With rev-vdW-DF2, we obtain for a (110) film of WCu4Al3 (about 8 Å thick) a mean density of states in a window of roughly ±0.2 eV centred on E_F of 0.247 states/eV per atom.
Calculations on Nb substituting for V (site 1 of 4) in V2O3F3 [P1] (1 in 12) with SOGGA yield a net spin magnetization integrated over the cell of 6 μ_B and a maximum atom-resolved spin moment of 0.920 μ_B.
Calculations on iron vanadate [Pnc2, #30] with r2SCAN meta-GGA (remark: not the ground state) yield a unit cell dimension a of 4.800 Å, a cell length b of 4.467 Å and a length of lattice vector c of 5.601 Å.
With r²SCAN+SOC, we obtain for a Cu-for-Au substitution (Cu_Au) in AuAg2 [Fddd, #70] (1 in 8) (remark: doubtful: it includes the strain energy of another functional's geometry) a substitution energy E_sub of 0.51 eV.
With DSH, we obtain for Cs8K2Cu2O4TeS [I4/mmm, #139] a computed energy band gap of 3.83 eV.
Calculations on Ba2MoWO6 [Fm-3m] with PBEsol+DMFT yield a largest long-lived d-shell local moment in the paramagnetic state of 1.681 μ_B, a largest instantaneous d-electron local moment of 2.255 μ_B and a mass enhancement m*/m of 3.512.
Calculations on MgCuP [P4/nmm, #129] with WC yield a Hill shear modulus of 47.05 GPa, an aggregate Young's modulus Y (VRH) of 121.8 GPa, an elastic modulus C11 of 183.4 GPa, an elastic modulus C12 of 28.22 GPa and an elastic modulus C13 of 75.37 GPa.
Calculations on a neutral Sn-on-Hf antisite defect (Sn_Hf) (site 1 of 4) in Hf4SnSe9Te [Cm, #8] (30-atom cell, from the pure elements) with optB88-vdW (remark: doubtful: it includes the strain energy of another functional's geometry) yield a defect formation enthalpy ΔH_f of 3.44 eV.
With r²SCAN+rVV10, we obtain for SrBi2O4 [C2/m, #12] a unit cell dimension a of 19.22 Å, a cell length b of 4.328 Å and a length of lattice vector c of 5.990 Å. As measured, it has a = 19.301, b = 4.356, c = 6.105 Å (X-ray powder diffraction, on the paper's own axes).
With r²SCAN+rVV10, we obtain for Br substituting for Te in PdTe2 [P-3m1] (1 in 18) (remark: doubtful: it includes the strain energy of another functional's geometry) a substitution energy E_sub of -0.19 eV.
Calculations on Pd5Al3 [Pbam, #55] with r2SCAN meta-GGA yield a unit cell dimension a of 5.373 Å, a cell length b of 10.52 Å and a length of lattice vector c of 4.043 Å. When it is measured, a = 5.35, b = 10.41, c = 4.03 Å (diffraction, on the paper's own axes).
Calculations on a P-for-O substitution (P_O) (site 2 of 8) in ivsite (Na3HS2O8) (1 in 32) with r2SCAN meta-GGA yield a net spin magnetization integrated over the cell of 1 μ_B and a maximum atom-resolved spin moment of 0.126 μ_B.
Calculations on the Au3Sn2Sb (010) surface [C2/c, #15] (8.5 Å film) with HSE06 hybrid DFT yield a computed energy band gap of 0.00 eV.
With SCAN+rVV10, we obtain for niggliite (PtSn) a mean density of states in a window of roughly ±0.4 eV centred on E_F of 0.334 states/eV per atom.
With DFT (PBEsol), we obtain for a Cd-for-Au substitution (Cd_Au) in Au3NbTe4 [P-43m, #215] (1 in 12) a substitution energy E_sub of 0.64 eV.
Calculations on a (001) film of Mg5TiIr6 (about 13 Å thick ({110} on the underlying cubic axes), with Cd for the outermost Mg) with HSE06 hybrid DFT yield a mean density of states in a window of roughly ±0.2 eV centred on E_F of 0.281 states/eV per atom.
With r2SCAN meta-GGA, we obtain for a neutral Co-on-Sn antisite defect (Co_Sn) in MnCo2Sn [P4/mmm, #123] (32-atom cell, from the pure elements) a defect formation enthalpy ΔH_f of -0.16 eV.
With DFT (PBEsol), we obtain for a Bi-for-Hf substitution (Bi_Hf) (4-fold site) in Hf3Ge2 [P4/mbm, #127] (1 in 18) a substitution energy E_sub of 2.67 eV.
Calculations on the neutral O vacancy (V_O) in La3YO6 [P-6m2, #187] (30-atom cell, from the pure elements) with SevenNet-0 (machine-learned potential) yield a defect formation enthalpy ΔH_f of 5.21 eV.
Calculations on the neutral Y vacancy (V_Y) (site 1 of 2) in Y6As5S [C2/m, #12] (36-atom cell) with r²SCAN+rVV10 yield a mean density of states in a window of roughly ±0.4 eV centred on E_F of 0.132 states/eV per atom.
With DFT (PBEsol), we obtain for the SrPd2Al (010) surface [Pmmn, #59] (6.9 Å film) a computed energy band gap of 0.00 eV.
Calculations on the tetragonal double perovskite strontium zinc tungstate (100) surface (11.1 Å film) with HSE12s yield a conduction band minimum below the vacuum level of 2.61 eV.
Calculations on the HfCu2 (110) surface [I4/mmm, #139] (6.9 Å film) with v2-sregTM yield a computed energy band gap of 0.00 eV.
Calculations on the (010) surface of ZrTaW2C4 [P21/m] (7.8 Å film) with r²SCAN+D3(BJ)+SOC (remark: doubtful: it includes the strain energy of another functional's geometry) yield a surface formation energy of 3.49 J/m2.